DFT results

[DFT (LDA)] Au4O3S3 (C2): shortest distance from Au to its first shell of neighbours = 2.004 Å, longest distance from Au to its first shell of neighbours = 2.326 Å
[DFT (LDA)] AlB2N3 (Amm2), pressure: 1 GPa: volume = 9.3 Å³/atom
[PET-OMAD-S (machine-learned potential)] nickel monosilicide (Pmmn): volume = 11.3 Å³/atom; vs observed: NiSi (Pnma): volume = 12.09 Å³/atom (diffraction)
[HSE06@PBE] HfZrO3Te, two-dimensional (2D) nanosheet (remark: doubtful): electron affinity = 3.68 eV
[PET-OMat-S (machine-learned potential)] HfCoNiSi2 (I-4m2), -1.2% biaxial strain in the (001) plane: volume = 13.3 Å³/atom
[SevenNet-l3i5 (machine-learned potential)] CoFe2Pt (P4/mmm) (remark: not the ground state): shear modulus (Hill average) = 71.92 GPa, Young's modulus (Hill average) = 195.7 GPa, highest zone-centre vibration of the computed cell = 251.8 cm⁻¹, Poisson's ratio (Hill average) = 0.361
[hybrid DFT (HSE06)] K3AgCr2O8 (P-3m1): calculated band gap = 3.64 eV
[DFT (PBEsol)] ordered Ga0.5Al0.5As (Cm), [100] axis strained uniaxially by -0.8%: mean electron effective mass = 0.07 m_e
[DFT (PBEsol)] TiW2NbC4 (Pmm2), pressure: 10 GPa: volume = 10.3 Å³/atom
[PBEsol+D3] ordered In0.5Al0.5P (P-4m2), (001) biaxial strain, ε = +1%: calculated band gap = 1.31 eV; vs observed: In0.5Al0.5P (alloy, F-43m): smallest direct gap = 2.61 eV (film, 6e+17 carriers per cm³, p-type cladding layer in laser structure, photoreflectance)
[PBE0@PBE] Al2GaP2As (P3m1), -1.5% biaxial strain in the (10-10) plane: calculated smallest direct gap = 3.051 eV
[DFT (PBE)] CuInSSe (R3m), [11-20] axis strained uniaxially by +0.5%: lattice constant c = 20.09 Å, density = 5.104 g/cm³, mean distance to the nearest neighbour = 2.446 Å, shortest distance from Se to its first shell of neighbours = 2.663 Å, longest distance from Se to its first shell of neighbours = 2.667 Å, mean transverse strain = -0.166 %